Relaxed structures from a DFT study of Zr on Al's site in AlN (P63mc)

They can include metastable forms and reference structures, such as a clean host or a free molecule. Learned potentials proposed many of the starting structures, and made any amorphous part.

A periodic cell (Al31N32Zr, charge -2, atomic moments summing to 1.5 μB), relaxed in r2SCAN with forces of up to 0.14 eV/Å left:
64
Lattice="7.7677 2.6908 -4.9791 -1.5535 8.0724 -4.9791 7.7677 2.6908 4.9791" pbc="T T T"
N 4.652 9.86 -8.022
N 7.781 9.854 -8.014
Al 3.107 8.973 -7.451
Al 6.211 8.981 -7.458
N 7.764 6.538 -5.601
N 3.19 8.975 -5.559
N 6.218 9.008 -5.569
N 9.366 8.992 -5.562
N 4.639 6.29 -5.54
N 10.896 11.621 -5.546
Zr 7.771 4.356 -5.295
Al -0.072 7.205 -4.957
Al 3.072 7.192 -4.973
Al 6.194 7.226 -4.957
Al 9.332 7.218 -4.952
Al 4.692 9.884 -4.976
Al 7.792 9.857 -4.997
Al 12.49 12.582 -4.955
Al 10.889 9.87 -4.948
N 1.557 4.495 -3.072
N 3.106 7.184 -3.075
N 6.201 7.194 -3.067
N 9.322 7.185 -3.06
N 12.407 7.19 -3.099
N 4.657 9.85 -3.101
N 7.783 9.831 -3.118
N 13.953 9.874 -3.075
N 4.634 4.494 -3.048
N 10.896 4.49 -3.047
N 10.872 9.862 -3.045
N 7.762 4.511 -2.949
Al -0.012 3.639 -2.474
Al 3.089 3.573 -2.472
Al 6.225 3.597 -2.494
Al 9.304 3.597 -2.488
Al 1.566 6.282 -2.474
Al 4.659 6.289 -2.48
Al 7.757 6.284 -2.475
Al 10.87 6.285 -2.465
Al 3.127 8.97 -2.451
Al 6.217 9.004 -2.463
Al 12.429 8.959 -2.458
Al 9.314 8.969 -2.45
N 1.943 0.766 -0.696
N 13.575 6.141 -0.663
N 3.105 3.586 -0.572
N 6.206 3.596 -0.568
N 9.345 3.581 -0.569
N 4.646 6.262 -0.585
N 7.743 6.27 -0.562
N 10.775 6.284 -0.582
N 6.211 8.861 -0.595
N 9.303 8.942 -0.56
Al 3.213 1.796 0.034
Al 4.655 4.486 0.002
Al 7.78 4.481 0.01
Al 10.909 4.491 -0.014
Al 6.194 7.133 0.015
Al 9.269 7.176 0.02
Al 12.304 7.182 0.036
N 7.782 4.508 1.939
N 10.901 4.498 1.867
Al 9.373 3.542 2.47
Al 6.179 3.557 2.509
